Q: What does LDA give for SbGaAs2 (P3m1)?
A: The elastic stiffness constant C44 is -27.41 GPa.

Task: estimate the PBEsol result for CsCl-type RuAl.
Answer: elastic stiffness constant C44 136.9 GPa, Hill-averaged Poisson ratio 0.277, longitudinal sound velocity vl (polycrystalline) 6.821 km/s, aggregate shear-wave velocity VS 3.789 km/s and Debye temperature derived from elastic moduli 531.8 K
Experimentally, it has a Poisson's ratio of 0.28 (polycrystal, experimental column of Table 8).

Task: estimate the MACE-MPA-0 (machine-learned potential) result for LiScO2 (P41212).
Answer: elastic stiffness constant C44 21.54 GPa and Hill-averaged Poisson ratio 0.352

Q: What does PET-OMat-S (machine-learned potential) give for ScGaN2 (P4/mmm)?
A: The elastic stiffness constant C44 is 141.3 GPa.

Q: What does PET-OMAD-S (machine-learned potential) give for HgSiN2 (R3m)?
A: The elastic stiffness constant C44 is 45.42 GPa, the Hill-averaged Poisson ratio is 0.339, the longitudinal sound velocity vl (polycrystalline) is 5.195 km/s, the aggregate shear-wave velocity VS is 2.566 km/s and the Debye temperature derived from elastic moduli is 372.2 K.

Q: What does PBE+D3(BJ) give for AlBAs2 (P-6m2) (remark: doubtful)?
A: The elastic stiffness constant C44 is 8.93 GPa and the Hill-averaged Poisson ratio is 0.290.

Q: What does MACE-MPA-0 (machine-learned potential) give for CdZnSSe (P3m1)?
A: The elastic stiffness constant C44 is 17.19 GPa, the Hill-averaged Poisson ratio is 0.330, the longitudinal sound velocity vl (polycrystalline) is 4.102 km/s, the aggregate shear-wave velocity VS is 2.065 km/s and the Debye temperature derived from elastic moduli is 235.7 K.

Task: estimate the PET-MAD-S 1.6 (machine-learned potential) result for LaLi2 (P6/mmm).
Answer: elastic stiffness constant C44 8.82 GPa, Hill-averaged Poisson ratio 0.279, longitudinal sound velocity vl (polycrystalline) 3.133 km/s, aggregate shear-wave velocity VS 1.734 km/s and Debye temperature derived from elastic moduli 192.8 K